| crystal | symmetry | method | result | experimental value |
|---|---|---|---|---|
| monoclinic NbF<sub>5</sub> | C2/m | SCAN | formation energy -3.35 eV/atom | formation enthalpy -1813.8 kJ/mol, or -3.1331 eV/atom (298 K) |
| monoclinic ZrS<sub>3</sub> | P2<sub>1</sub>/m | RPBE | highest phonon at Γ with LO-TO splitting 526 cm⁻¹ | - |
| Pb4Ga4GeS12 | P-421c | optB86b-vdW | calculated least direct gap 2.27 eV | band gap 2.35 eV (optical spectrum) |
| chalcopyrite CuAlSe2 | I-42d | revPBE+D3 | lattice constant a 5.541 Å; lattice constant c 10.945 Å | a = 5.6, c = 10.9 Å (experimental value quoted from Hahn et al.) |